Simulation summary

DFT-PBEsol gives calcium ferrite-type SrIn2O4 a static k value of 14.6. As measured, SrIn2O4 (Pnma) has a static permittivity of 11.2 (polycrystal, infrared reflectivity). DFT-r2SCAN gives MgV2S6 (space group C2/m, #12) a lattice constant a of 11.80 Å, a unit-cell parameter b of 4.194 Å, a c of 8.521 Å, a theoretical density of 2.549 g/cm^3, an average nearest-neighbor distance of 2.193 Å and an angle β between the conventional lattice vectors a and c of 100.2 degrees. DFT-HSE06 predicts that Zr2CuAs4 (space group P-4m2) has a mean atomic volume of 18.4 A^3/atom. DFT-PBEsol predicts that CaRu2GeAs (space group I4mm) has a formation energy per atom of -0.61 eV/atom.